First-principles data

At the HSE06@PBE level, NbTaK6Se8 (space group R3, #146) shows a theoretical band gap of 2.93 eV. At the LDA level, ZnCdSSe (space group Amm2, #38) shows a theoretical band gap of 0.00 eV. In experiments on Cd0.5Zn0.5S0.5Se0.5 (wurtzite, P63mc), the band gap is 2.45 eV (film, 300 K, optical transmission).